DFT results

MoSn2 (Fddd); r2SCAN+rVV10; volume: 20.6 Å³/atom
NiCoSrP₂ (F222), I4̄m2-ordered; PBEsol; volume: 16.1 Å³/atom
In2Se (P63/mmc); r2SCAN-L; volume: 28.8 Å³/atom
carbon dioxide-III; r2SCAN+D3(BJ) (remark: doubtful: two programs disagree under rVV10); volume: 13.9 Å³/atom; vs observed: CO2 (Pa-3): volume 14.82 Å³/atom (150 K, diffraction)